How well do first-principles methods describe CaB8O11(OH)4 (P21)?

### Volume
| source | value | notes |
|---|---|---|
| r²SCAN | 10.28 Å³/atom | calculated |
| lab | 10.31 Å³/atom | 120 K, diffraction |